Relaxed structures from a DFT study of N on O's site in ZrSiO4 (I41/amd)

They can include metastable forms and reference structures, such as a clean host or a free molecule. Learned potentials proposed many of the starting structures, and made any amorphous part.

A periodic cell (NO63Si16Zr16, charge -1), relaxed in DD-RSH-CAM:
96
Lattice="6.6226 -6.6226 5.988 6.6226 6.6226 5.988 -6.6226 -6.6226 5.988" pbc="T T T"
O -1.224 -1.678 2.689
O 1.223 -1.673 2.688
Si 0 -1.661 3.738
Zr 3.303 1.658 3.745
O 3.308 -2.859 4.16
O 3.313 -0.442 4.164
O 0.002 -2.864 4.826
O -0.002 -0.449 4.813
Zr -0.001 -4.97 5.237
Si 3.313 -1.652 5.235
O -4.485 -4.936 5.639
O 4.484 -4.932 5.637
O -2.088 -4.971 5.669
O 2.085 -4.973 5.67
O 2.103 1.655 5.669
O 4.516 1.655 5.659
O 2.103 -1.654 6.306
O 4.515 -1.653 6.317
Si -3.303 -4.964 6.736
Si 3.303 -4.964 6.735
Zr 0 -1.658 6.725
Zr 6.623 -1.665 6.73
Si 3.313 1.655 6.739
Zr 6.623 5.061 6.722
N 6.62 -6.187 7.101
O -0.001 -6.183 7.165
O 0 -3.766 7.156
O 6.626 -3.704 7.204
O 6.622 0.438 7.165
O 6.624 2.85 7.154
O -3.311 -6.172 7.813
O 3.314 -6.172 7.812
O -3.311 -3.756 7.813
O 3.309 -3.757 7.813
O 3.318 0.443 7.809
O 3.311 2.863 7.813
Zr -3.324 -8.279 8.229
Zr 3.323 -8.279 8.229
Si 0 -4.972 8.237
Si 6.623 -4.973 8.232
Zr 3.314 -1.654 8.23
Si 6.622 1.657 8.231
O -1.212 -1.679 8.629
O 1.212 -1.68 8.628
O -1.209 -8.286 8.66
O 1.209 -8.285 8.66
O 5.409 -1.646 8.666
O 7.836 -1.642 8.666
O -1.213 -4.969 9.306
O 1.213 -4.97 9.305
O 5.416 -4.934 9.342
O 7.83 -4.94 9.342
O 5.413 1.655 9.312
O 7.831 1.654 9.313
Si 0 -8.286 9.741
Zr 3.32 -4.964 9.733
Si 0 -1.686 9.701
Si 6.623 -1.65 9.734
Zr 3.299 1.661 9.732
Zr 9.946 1.661 9.732
O 3.311 -9.482 10.149
O 3.318 -2.863 10.15
O 9.925 -2.862 10.149
O 3.311 -0.448 10.15
O 3.311 -7.065 10.151
O 9.936 -0.447 10.151
O 0.001 -0.463 10.738
O 0 -9.482 10.825
O 0 -7.063 10.802
O 0 -2.89 10.77
O 6.625 -2.853 10.817
O 6.621 -0.443 10.811
Si 3.31 -8.274 11.223
Zr 0 -4.952 11.241
Zr 6.623 -4.961 11.226
Si 3.319 -1.656 11.227
Si 9.926 -1.656 11.227
Zr 0 -11.647 11.298
O 2.108 -4.969 11.647
O 4.519 -4.968 11.657
O 2.108 -8.273 12.305
O 4.52 -8.278 12.295
O 2.122 -1.665 12.304
O 4.53 -1.653 12.3
O 8.715 -1.651 12.301
O 11.124 -1.669 12.303
Si 3.309 -4.968 12.728
Zr 6.622 -1.661 12.736
O 6.623 -6.184 13.143
O 6.622 -3.765 13.149
O 3.305 -6.179 13.798
O 3.311 -3.76 13.801
Zr 3.308 -8.276 14.219
Si 6.623 -4.978 14.229
O 5.399 -4.981 15.279
O 7.847 -4.981 15.279

A periodic cell (NO63Si16Zr16, charge +3, net moment 2 μB), relaxed in HSE06 with forces of up to 0.11 eV/Å left:
96
Lattice="6.6226 -6.6226 5.988 6.6226 6.6226 5.988 -6.6226 -6.6226 5.988" pbc="T T T"
O 1.167 -1.619 2.622
O -1.246 -1.789 2.68
Si -0.02 -1.667 3.742
Zr 3.406 1.562 3.881
O 3.276 -2.887 4.134
O 3.268 -0.473 4.183
O 0.028 -2.874 4.827
O 0.014 -0.444 4.811
Zr 0.025 -4.953 5.241
Si 3.263 -1.703 5.237
O 2.125 -4.956 5.643
O -4.595 -5.161 5.66
O 4.575 -4.976 5.67
O -2.12 -4.926 5.692
O 2.129 1.615 5.7
O 4.562 1.609 5.702
O 2.084 -1.692 6.347
O 4.502 -1.694 6.278
Zr 6.531 -1.566 6.588
Si -3.36 -5.08 6.689
Si 3.336 -4.99 6.732
Zr 0.027 -1.657 6.736
Si 3.335 1.625 6.783
Zr 6.58 4.827 6.784
O 6.853 -3.683 7.039
O -0.009 -6.168 7.122
O 6.627 2.824 7.143
O 0.003 -3.731 7.162
O 6.676 0.411 7.17
O -3.717 -3.739 7.695
O 3.244 -6.216 7.794
O 3.345 -3.786 7.827
O 3.337 0.408 7.841
O 3.327 2.844 7.843
O -3.291 -6.156 7.874
Zr -3.331 -8.294 8.205
Zr 3.279 -8.306 8.232
N 5.909 -5.853 8.156
Si -0.009 -4.961 8.21
Si 7.925 -3.677 8.213
Si 6.631 1.622 8.25
Zr 3.293 -1.684 8.255
O 1.19 -8.254 8.603
O -1.248 -8.243 8.607
O 5.435 -1.635 8.572
O 7.846 -2.074 8.736
O -1.177 -1.583 8.686
O 1.224 -1.595 8.712
O 5.424 -5.269 9.169
O 1.191 -4.975 9.309
O -1.23 -4.918 9.286
O 5.421 1.636 9.327
O 7.856 1.649 9.304
O 7.946 -4.74 9.392
Si -0.029 -8.23 9.658
Zr 3.25 -5.006 9.697
Zr 3.321 1.632 9.726
Zr 9.928 1.676 9.731
Si 6.515 -1.708 9.754
Si 0.024 -1.585 9.803
O 3.302 -7.095 10.142
O 3.314 -2.895 10.145
O 10.034 -2.889 10.096
O 3.338 -0.461 10.146
O 9.911 -0.455 10.128
O 3.218 -9.532 10.201
O -0.034 -9.443 10.733
O -0.048 -7.023 10.753
O -0.006 -2.852 10.826
O 6.441 -2.926 10.794
O 6.674 -0.466 10.75
O -0.029 -0.406 10.953
Zr -0.01 -11.499 11.122
Si 3.273 -8.29 11.245
Zr 6.653 -4.999 11.234
Zr 0.037 -4.941 11.209
Si 3.289 -1.674 11.224
Si 9.937 -1.694 11.206
O 2.103 -4.974 11.631
O 4.541 -4.985 11.576
O 4.513 -8.312 12.328
O 2.072 -8.19 12.348
O 2.065 -1.653 12.303
O 8.698 -1.743 12.25
O 11.137 -1.661 12.312
O 4.501 -1.634 12.302
Si 3.344 -4.943 12.68
Zr 6.605 -1.658 12.7
O 6.619 -6.183 13.125
O 6.625 -3.754 13.115
O 3.344 -6.151 13.788
O 3.328 -3.742 13.766
Zr 3.461 -8.136 14.222
Si 6.624 -4.961 14.19
O 5.41 -4.959 15.276
O 7.825 -4.96 15.286

A periodic cell (NO63Si16Zr16, charge +3, net moment 2 μB), relaxed in DD-RSH-CAM with forces of up to 0.36 eV/Å left:
96
Lattice="6.6226 -6.6226 5.988 6.6226 6.6226 5.988 -6.6226 -6.6226 5.988" pbc="T T T"
O 1.163 -1.63 2.614
O -1.234 -1.773 2.669
Si -0.016 -1.665 3.734
Zr 3.398 1.559 3.889
O 3.278 -2.88 4.137
O 3.273 -0.478 4.181
O 0.026 -2.867 4.819
O 0.021 -0.451 4.804
Zr 0.024 -4.954 5.24
Si 3.267 -1.7 5.235
O -4.588 -5.152 5.647
O 2.137 -4.958 5.646
O 4.574 -4.971 5.674
O -2.134 -4.931 5.689
O 2.136 1.61 5.702
O 4.551 1.609 5.702
O 2.093 -1.691 6.342
O 4.499 -1.692 6.275
Zr 6.529 -1.573 6.58
Si -3.369 -5.076 6.686
Si 3.342 -4.987 6.736
Zr 0.032 -1.655 6.727
Si 3.332 1.624 6.785
Zr 6.584 4.797 6.772
O 6.875 -3.678 7.032
O -0.01 -6.159 7.118
O 6.623 2.802 7.145
O -0.004 -3.738 7.158
O 6.668 0.407 7.168
O -3.724 -3.744 7.688
O 3.26 -6.205 7.799
O 3.341 -3.791 7.83
O 3.34 0.415 7.844
O 3.33 2.838 7.843
O -3.305 -6.15 7.864
Zr -3.328 -8.293 8.201
Zr 3.284 -8.303 8.23
N 5.893 -5.798 8.226
Si -0.017 -4.961 8.208
Si 7.933 -3.667 8.211
Zr 3.296 -1.682 8.257
Si 6.631 1.607 8.252
O 1.186 -8.256 8.599
O -1.239 -8.242 8.601
O 5.444 -1.644 8.578
O 7.843 -2.08 8.741
O -1.169 -1.588 8.683
O 1.221 -1.607 8.707
O 5.408 -5.231 9.236
O 1.174 -4.977 9.306
O -1.231 -4.928 9.284
O 5.43 1.63 9.329
O 7.849 1.637 9.304
O 7.948 -4.717 9.395
Si -0.027 -8.235 9.65
Zr 3.236 -5.005 9.709
Zr 3.322 1.633 9.722
Zr 9.928 1.68 9.737
Si 6.52 -1.715 9.754
Si 0.027 -1.593 9.796
O 3.295 -7.1 10.142
O 3.31 -2.886 10.145
O 10.036 -2.883 10.097
O 3.334 -0.468 10.146
O 9.923 -0.461 10.129
O 3.23 -9.521 10.199
O -0.038 -9.439 10.725
O -0.045 -7.037 10.747
O -0.003 -2.856 10.819
O 6.45 -2.916 10.803
O 6.671 -0.479 10.752
O -0.02 -0.419 10.94
Zr -0.006 -11.499 11.102
Si 3.274 -8.287 11.245
Zr 0.03 -4.955 11.202
Zr 6.644 -4.995 11.243
Si 3.292 -1.674 11.223
Si 9.943 -1.694 11.204
O 2.098 -4.972 11.638
O 4.523 -4.977 11.597
O 4.507 -8.301 12.326
O 2.08 -8.19 12.344
O 2.075 -1.664 12.301
O 8.712 -1.733 12.25
O 11.137 -1.669 12.308
O 4.494 -1.637 12.301
Si 3.331 -4.941 12.689
Zr 6.608 -1.66 12.699
O 6.616 -6.178 13.124
O 6.623 -3.763 13.113
O 3.339 -6.142 13.794
O 3.315 -3.748 13.774
Zr 3.473 -8.125 14.222
Si 6.622 -4.962 14.185
O 5.416 -4.96 15.272
O 7.816 -4.959 15.279

A periodic cell (NO63Si16Zr16, charge +1), relaxed in DD-RSH-CAM with forces of up to 0.18 eV/Å left:
96
Lattice="6.6226 -6.6226 5.988 6.6226 6.6226 5.988 -6.6226 -6.6226 5.988" pbc="T T T"
O 1.164 -1.566 2.62
O -1.246 -1.696 2.679
Si -0.021 -1.637 3.728
Zr 3.29 1.644 3.726
O 3.339 -2.891 4.137
O 3.294 -0.468 4.146
O 0.039 -2.862 4.793
O -0.039 -0.437 4.819
Zr -0.022 -4.953 5.245
Si 3.313 -1.683 5.221
O 2.511 -5.003 5.607
O 2.075 1.644 5.64
O 4.494 1.648 5.629
O -4.477 -4.999 5.662
O -2.067 -4.962 5.659
O 5.023 -5.42 6.293
O 2.11 -1.68 6.303
O 4.522 -1.677 6.299
Si -3.269 -4.972 6.74
Zr 0.005 -1.645 6.723
Zr 6.63 -1.607 6.738
Si 3.29 1.637 6.71
Zr 6.575 4.952 6.694
Si 3.463 -5.078 6.881
O 0.051 -6.153 7.134
N 6.151 -6.037 7.054
O 0.044 -3.768 7.117
O 6.6 2.878 7.149
O 6.694 -3.635 7.183
O 6.606 0.472 7.153
O -3.291 -6.179 7.807
O -3.308 -3.769 7.811
O 3.405 -3.797 7.834
O 3.312 0.431 7.789
O 3.298 2.838 7.796
O 3.24 -6.231 7.946
Zr -3.323 -8.263 8.214
Si 0.01 -4.955 8.224
Zr 3.321 -1.671 8.223
Si 6.599 1.676 8.224
Zr 3.296 -8.322 8.259
Si 6.535 -4.814 8.261
O -1.218 -8.25 8.637
O 1.195 -8.289 8.647
O -1.198 -1.669 8.637
O 1.217 -1.67 8.629
O 5.416 -1.63 8.662
O 7.843 -1.596 8.669
O 7.792 -5.013 9.249
O -1.22 -4.961 9.277
O 1.193 -4.932 9.32
O 5.405 1.669 9.309
O 7.808 1.666 9.315
O 5.378 -4.817 9.381
Zr 9.873 1.639 9.593
Si -0.014 -8.261 9.717
Si 0.012 -1.652 9.709
Si 6.629 -1.623 9.734
Zr 3.333 1.635 9.688
Zr 3.279 -4.972 9.79
O 9.906 -2.869 10.136
O 3.314 -0.436 10.137
O 9.979 -0.447 10.127
O 3.286 -9.519 10.158
O 3.312 -7.09 10.194
O 3.276 -2.855 10.153
O -0.007 -9.472 10.791
O -0.005 -7.052 10.792
O -0.021 -2.857 10.796
O 6.643 -2.836 10.81
O 0.041 -0.443 10.776
O 6.623 -0.411 10.81
Zr 0.155 -11.542 11.174
Si 3.311 -8.307 11.24
Zr -0.032 -4.958 11.207
Zr 6.597 -4.953 11.234
Si 9.917 -1.655 11.21
Si 3.294 -1.642 11.22
O 2.069 -4.969 11.64
O 4.495 -4.969 11.657
O 2.104 -8.293 12.315
O 4.523 -8.327 12.309
O 11.119 -1.679 12.293
O 2.085 -1.62 12.297
O 4.505 -1.648 12.295
O 8.714 -1.642 12.292
Si 3.277 -4.97 12.7
Zr 6.621 -1.65 12.716
O 6.582 -6.17 13.16
O 6.576 -3.757 13.151
O 3.283 -6.176 13.775
O 3.262 -3.761 13.771
Zr 3.315 -8.303 14.219
Si 6.582 -4.961 14.23
O 7.832 -4.958 15.265
O 5.391 -4.95 15.356
